First-principles data

When SYb (Fm-3m) is measured, the formation enthalpy is -97.9 kcal/mol (298 K). Calculations on NaCl-type SYb with revPBE yield an energy of formation of -2.0 eV per atom.

Calculations on CaNO2Ta in Pmc2_1 with BLYP yield an energy of formation of -2.5 eV per atom.

Experiment gives BeBr2 (Ibam) a formation enthalpy of -353.5 kJ/mol (298.15 K). Calculations on α-BeBr2 with r²SCAN0 yield an energy of formation of -1.2 eV per atom.

Experimentally, CrF3 (R-3c) has a formation enthalpy of -265.2 kcal/mol (298 K). Calculations on CrF3 in R-3c with LAK yield an energy of formation of -3.3 eV per atom.

Measurements on I5Nb (phase not stated) find a formation enthalpy of -268.6 kJ/mol (298 K). Calculations on I5Nb in P-1 with PBE0 yield an energy of formation of -0.5 eV per atom.

In experiments on GaP (F-43m), the formation enthalpy is -102 kJ/mol (cubic). Calculations on zinc-blende GaP in F-43m with optB86b-vdW yield an energy of formation of -0.4 eV per atom.

When La2O2S (P-3m1) is measured, the formation enthalpy is -1724 kJ/mol, or -3.573 eV/atom (powder, average of compiled experimental values). With r2SCAN meta-GGA, we obtain for hexagonal La2O2S in P-3m1 an energy of formation of -3.5 eV per atom.

Calculations on MAX-phase CGeTi2 with DFT-LDA yield an energy of formation of -0.9 eV per atom.